cubic SrFeO3, spin-unpolarized by PBE -> cell length a 3.806 angstrom, density ρ 5.767 g/cm³, average nearest-neighbor distance ⟨dNN⟩ 2.061 angstrom; vs lab value: SrFeO3 (perovskite, Pm-3m): a = 3.85 Å, density 5.488 g/cm³ (from unit-cell volume)
ordered W0.5Mo0.5O3 (Fm-3m) by PBEsol -> cell length a 7.586 angstrom, density ρ 5.718 g/cm³, average nearest-neighbor distance ⟨dNN⟩ 1.893 angstrom, shortest O nearest-neighbour distance 1.892 angstrom, maximum distance from O to its first-shell neighbors 1.901 angstrom
PbHgSe2 (P3m1) by rVV10 -> cell length a 4.441 angstrom, c-axis length 8.272 angstrom, density ρ 6.648 g/cm³, average nearest-neighbor distance ⟨dNN⟩ 2.783 angstrom
ψ-Au3In2, biaxially strained by -2.4% in the (0001) plane by PBE -> cell length a 4.583 angstrom, c-axis length 5.935 angstrom, density ρ 12.62 g/cm³, average nearest-neighbor distance ⟨dNN⟩ 2.787 angstrom, shortest In nearest-neighbour distance 2.763 angstrom, maximum distance from In to its first-shell neighbors 3.350 angstrom; vs lab value: unstrained Au3In2 (P-3m1): a = 4.537, c = 5.659 Å (X-ray diffraction)
GeBi2Te4 (I-4m2) by PBE -> cell length a 6.231 angstrom, c-axis length 12.27 angstrom, density ρ 6.978 g/cm³, average nearest-neighbor distance ⟨dNN⟩ 3.056 angstrom; vs lab value: GeBi2Te4 (hexagonal, R-3m): density 7.54 g/cm³ (experimental density)
W2Mo2S7Se (Pm) by r2SCAN+D3(BJ) -> cell length a 5.516 angstrom, unit-cell parameter b 3.185 angstrom, c-axis length 12.46 angstrom, density ρ 6.544 g/cm³, average nearest-neighbor distance ⟨dNN⟩ 2.410 angstrom, lattice parameter β (conventional cell) 90.03 deg
Zr6CoAl2 (P-62m), +1.5% axial strain in the [11-20] direction by PBEsol -> cell length a 7.854 angstrom, c-axis length 3.273 angstrom, density ρ 6.211 g/cm³, average nearest-neighbor distance ⟨dNN⟩ 2.753 angstrom, shortest Zr nearest-neighbour distance 2.559 angstrom, maximum distance from Zr to its first-shell neighbors 3.273 angstrom; vs lab value: unstrained Zr6CoAl2 (β1-K2UF6 type, P-62m): a = 7.93, c = 3.31 Å (X-ray powder diffraction), density 6.08 g/cm³ (X-ray density, X-ray powder diffraction)
Ta2W2CN3 (P4/mmm), at 8 GPa by r2SCAN -> cell length a 4.368 angstrom, c-axis length 4.331 angstrom, density ρ 15.75 g/cm³, average nearest-neighbor distance ⟨dNN⟩ 2.166 angstrom, average distance from the W site to its 6 nearest neighbors 2.178 angstrom
Cd2TiSnO6 (R3), biaxially strained by -1% in the (0001) plane by PBEsol -> cell length a 5.326 angstrom, c-axis length 15.05 angstrom, density ρ 6.567 g/cm³, average nearest-neighbor distance ⟨dNN⟩ 2.017 angstrom, shortest Ti nearest-neighbour distance 1.904 angstrom, maximum distance from Ti to its first-shell neighbors 2.060 angstrom
ScVSi2 (Pmn21), -1% biaxial strain in the (001) plane by PBE -> cell length a 3.584 angstrom, unit-cell parameter b 6.687 angstrom, c-axis length 5.084 angstrom, density ρ 4.145 g/cm³, average nearest-neighbor distance ⟨dNN⟩ 2.478 angstrom, shortest Si nearest-neighbour distance 2.390 angstrom
proustite Ag3AsS3 by PBEsol -> cell length a 10.64 angstrom, c-axis length 8.766 angstrom, density ρ 5.736 g/cm³, average nearest-neighbor distance ⟨dNN⟩ 2.353 angstrom; vs lab value: a = 10.79, c = 8.69 Å (proustite), density 5.53 g/cm³
Ni5Zn4Ga (P4/m), -3.6% uniaxial strain along [001] by PBE -> cell length a 6.720 angstrom, c-axis length 2.677 angstrom, density ρ 8.581 g/cm³, average nearest-neighbor distance ⟨dNN⟩ 2.490 angstrom, shortest Ni nearest-neighbour distance 2.473 angstrom, maximum distance from Ni to its first-shell neighbors 3.099 angstrom
Sr3FeGe2O8 (C2/c) by PBE+U -> cell length a 9.784 angstrom, unit-cell parameter b 5.703 angstrom, c-axis length 14.29 angstrom, lattice parameter β (conventional cell) 90.00 deg
M'-GdTaO4 by PBE -> cell length a 5.198 angstrom, unit-cell parameter b 5.584 angstrom, c-axis length 5.386 angstrom, density ρ 8.603 g/cm³, average nearest-neighbor distance ⟨dNN⟩ 1.995 angstrom, lattice parameter β (conventional cell) 96.71 deg; vs lab value: a = 5.17 Å (on the paper's own axes)
PbZrO3 (Amm2) by PBE -> cell length a 4.163 angstrom, unit-cell parameter b 5.925 angstrom, c-axis length 6.081 angstrom, density ρ 7.670 g/cm³, average nearest-neighbor distance ⟨dNN⟩ 2.110 angstrom, shortest Zr nearest-neighbour distance 2.025 angstrom; vs lab value: a = 4.134, b = 5.89, c = 5.897 Å (diffraction, on the paper's own axes); PbZrO3 (Pbam): density 8.3 g/cm³
InGa2Al3P6 (Pm), biaxially strained by +1.5% in the (010) plane by PBEsol -> cell length a 5.593 angstrom, unit-cell parameter b 3.872 angstrom, c-axis length 11.92 angstrom, density ρ 3.351 g/cm³, average nearest-neighbor distance ⟨dNN⟩ 2.391 angstrom, shortest Ga nearest-neighbour distance 2.376 angstrom
V2CO (R-3m), -1% biaxial strain in the (0001) plane by PBEsol -> cell length a 2.904 angstrom, c-axis length 14.73 angstrom, density ρ 6.018 g/cm³, average nearest-neighbor distance ⟨dNN⟩ 2.029 angstrom, shortest C nearest-neighbour distance 1.976 angstrom, maximum distance from C to its first-shell neighbors 1.976 angstrom
HfOS (P2_13) by PBE -> cell length a 5.714 angstrom, density ρ 8.066 g/cm³, average nearest-neighbor distance ⟨dNN⟩ 2.252 angstrom; vs lab value: a = 5.682 Å (single crystal, X-ray diffraction)
In6P5As (Pm), biaxially strained by +1% in the (001) plane by PBEsol -> cell length a 7.312 angstrom, unit-cell parameter b 4.225 angstrom, c-axis length 10.18 angstrom, density ρ 4.853 g/cm³, average nearest-neighbor distance ⟨dNN⟩ 2.556 angstrom, shortest In nearest-neighbour distance 2.545 angstrom
Cs2K2Mn3O5 (P-1) by PBE+U -> cell length a 6.485 angstrom, unit-cell parameter b 9.171 angstrom, c-axis length 9.172 angstrom
β-Sn (I4_1/amd) by PBEsol -> cell length a 5.825 angstrom, c-axis length 3.167 angstrom, density ρ 7.337 g/cm³, average nearest-neighbor distance ⟨dNN⟩ 3.018 angstrom, shortest Sn nearest-neighbour distance 3.018 angstrom, maximum distance from Sn to its first-shell neighbors 3.167 angstrom; vs lab value: a = 5.83, c = 3.18 Å (tetragonal, 298 K), density 7.3 g/cm³ (white tin, 293 K)
ordered W0.75Mo0.25 (P2/m), biaxially strained by -1.6% in the (100) plane by PBE -> cell length a 2.797 angstrom, unit-cell parameter b 4.411 angstrom, c-axis length 5.180 angstrom, density ρ 17.07 g/cm³, average nearest-neighbor distance ⟨dNN⟩ 2.708 angstrom, shortest W nearest-neighbour distance 2.707 angstrom
ordered AlP0.25As0.75 (Pmm2) by PBEsol -> cell length a 3.979 angstrom, unit-cell parameter b 7.960 angstrom, c-axis length 5.627 angstrom, density ρ 3.388 g/cm³, average nearest-neighbor distance ⟨dNN⟩ 2.417 angstrom
Cs2SrCo2F8 (R-3m) by PBE+U -> cell length a 6.272 angstrom, c-axis length 22.91 angstrom